Q: What does GFN1-xTB (tight binding) give for ordered In0.5Ga0.5N (space group P3m1, no. 156) (-0.5% [11-20] uniaxial strain)?
A: The average volume per atom is 14.9 Å3/atom.

As measured, Zn (P63/mmc) at ambient pressure has a volume of 15.21 Å³/atom (diffraction).
Task: estimate the r²SCAN result for hcp Zn (space group P63/mmc) (at 10 GPa).
Answer: average volume per atom 13.2 Å3/atom

Task: estimate the GGA-PBEsol result for Cu3Mg2CdSb4 (space group P-42m) (at 2 GPa).
Answer: average volume per atom 23.3 Å3/atom

Q: What does WC give for Sc3InN4 (space group R-3m) (+0.75% uniaxial strain along [1-100])?
A: The average volume per atom is 11.7 Å3/atom.